First-principles data

HSE run on Ru4RhPt3 (P4mm, No. 99), (110) facet, slab thickness = 7.6 Å finished: workfunction = 5.30 eV
GGA-PBEsol run on HfZr2SnO8 (P-42m, No. 111) finished: Θ_D (elastic) = 406.7 K
PBEsol+D3(BJ) run on Ga3PAs2 (Cc, No. 9), (010) facet, slab thickness = 17.8 Å finished: ionisation energy = 5.02 eV
MACE-MPA-0 (machine-learned potential) run on In4Al4P7As (Pm, No. 6), gallium dopant on an indium site (GaIn) (site 3 of 4), 1 out of 8 finished: substitution energy E_sub = -0.37 eV
GGA-PBEsol run on BaCu2Se2 (Pnma, No. 62), (001) facet, slab thickness = 21.3 Å finished: calculated E_gap = 0.65 eV; vs measured: BaCu2Se2 (Pnma): optical gap = 1.8 eV (roughly, at room temperature, by optical transmission and diffuse reflectance, on a polycrystal)
HSE12s run on MoPd4 (I4/m, No. 87), neutral palladium-on-molybdenum antisite defect (PdMo), periodic cell with 30 atoms finished: DOS within ~0.4 eV of E_F = 0.617 states/eV per atom
HSE run on HfSn2S3Se3, lead dopant on a tin site (PbSn) (next to 4 S and 2 Se) in a sheet, 25% Pb-doped finished: CBM depth below vacuum = 5.78 eV
r2SCAN+rVV10 run on CrRh (P4/mmm, No. 123), (110) facet, slab thickness = 11.1 Å finished: calculated E_gap = 0.00 eV
HSE run on CaPt2Ga2 (P4/nmm, No. 129), (100) facet, slab thickness = 8.2 Å finished: DOS within ~0.2 eV of E_F = 0.376 states/eV per atom
r²SCAN run on Ir4Cu (I4/m, No. 87) finished: DOS within ~0.2 eV of E_F = 0.824 states/eV per atom
HISS run on Rh2AgZn3 (P4/mmm, No. 123), (101) facet, slab thickness = 11.5 Å finished: DOS within ~0.2 eV of E_F = 0.253 states/eV per atom
r²SCAN run on Zr4CN (I41md, No. 109), (110) facet, slab thickness = 8.1 Å finished: surface formation energy = 2.41 J m⁻²
optPBE-vdW run on SnH2F2 (P21), Ga substituting for Sn, 1 in 6 finished: total magnetic moment per cell = 1 μ_B
r²SCAN run on Sc2PBi (P63/mmc, No. 194), tin dopant on a bismuth site (SnBi), 1 out of 8 finished: substitution energy E_sub = 0.51 eV
PBEsol+SOC run on Mg2VI6 (P-31m) finished: magnetic moment = 0.33 Bohr magnetons per atom
GGA-PBEsol run on Sr8Ir4Co3Pt (R3m, No. 160) finished: DOS within ~0.4 eV of E_F = 0.926 states/eV per atom, DOS spin polarization near E_F = -26.35 %, maximum spin magnetic moment on a single atom = 1.163 μ_B, mixing enthalpy with respect to R3m Sr2IrPt and R3m Sr2IrCo = -0.360 meV atom⁻¹
r²SCAN run on Sc4HfAl2 (R-3m, No. 166), (10-11) facet, slab thickness = 4.1 Å finished: DOS within ~0.2 eV of E_F = 1.768 states/eV per atom
r²SCAN run on NiBi2 (Pa-3, No. 205) finished: DOS within ~0.4 eV of E_F = 0.514 states/eV per atom
HSE12 run on FeSeS (P213, No. 198), (001) facet, slab thickness = 8.3 Å finished: calculated E_gap = 3.11 eV
GGA-PBEsol run on AgAl (Pmmn, No. 59), (001) facet, slab thickness = 18.9 Å finished: calculated E_gap = 0.00 eV
HSE run on corundum-type indium(III) oxide finished: calculated E_gap = 2.70 eV; vs measured: band gap = 3.0 eV (corundum type, approximate)
r2SCAN+SOC run on In3S4 (P-1), Se substituting for S (5-fold site), 1 in 20 (remark: doubtful: it includes the strain energy of another functional's geometry) finished: substitution energy E_sub = 0.15 eV
HSE run on NaAuC2 (P4/mmm, No. 123) finished: calculated minimum direct band gap = 2.201 eV
DD-r2SCANH run on Cs2InCl5 (I4mm, No. 107), neutral vacant chlorine site (VCl) (5-fold site), periodic cell with 32 atoms finished: calculated E_LUMO − E_HOMO = 3.507 eV, total magnetic moment per cell = 1 μ_B, maximum spin magnetic moment on a single atom = 0.364 μ_B
vdW-DF2 run on Pb4CdSTe4 (R-3m, No. 166), (11-20) facet, slab thickness = 8.8 Å finished: ionisation energy = 5.09 eV
GGA-PBEsol run on BaAg2VS4 (I222, No. 23), neutral vacant vanadium site (Va_V), periodic cell with 32 atoms finished: average outward movement of the atoms coordinating the defect site = -0.102 Å, largest displacement magnitude among host-lattice atoms = 0.469 Å
r2SCAN+rVV10 run on 2H-tungsten ditelluride (P63/mmc, No. 194), sheet, N = 4 layers finished: avg. NN distance r_NN = 2.726 Å, geometric thickness (center to center of the outermost atoms) = 24.96 Å, average interlayer distance d = 7.119 Å
rMS-RPBEl run on BaPtIn3 (P4/nmm, No. 129), neutral vacant indium site (VIn) (next to 4 Pt), 30-atom host supercell, chemical potentials taken from the elemental phases (remark: doubtful: it includes the strain energy of another functional's geometry) finished: formation enthalpy = 2.17 eV
r²SCAN run on Ga2AsSb (P21), (001) surface, 10.9 Å film finished: DOS within ~0.2 eV of E_F = 0.333 states/eV per atom
optPBE-vdW run on SnGe7Se7Te (Pmm2), neutral Ge vacancy (site 1 of 5), 32-atom cell, from the pure elements (remark: doubtful: it includes the strain energy of another functional's geometry) finished: formation enthalpy = 0.82 eV
SevenNet-l3i5 (machine-learned potential) run on PbBiO2F (P21/m), (100) surface, 12.3 Å film finished: surface formation energy = 0.26 J m⁻²
HSE run on CuInSiO4 (Imma, No. 74), gallium dopant on a silicon site (GaSi), 1 out of 6 (remark: doubtful) finished: calculated maximum bandgap in the neighbourhood of the Fermi energy = 0.411 eV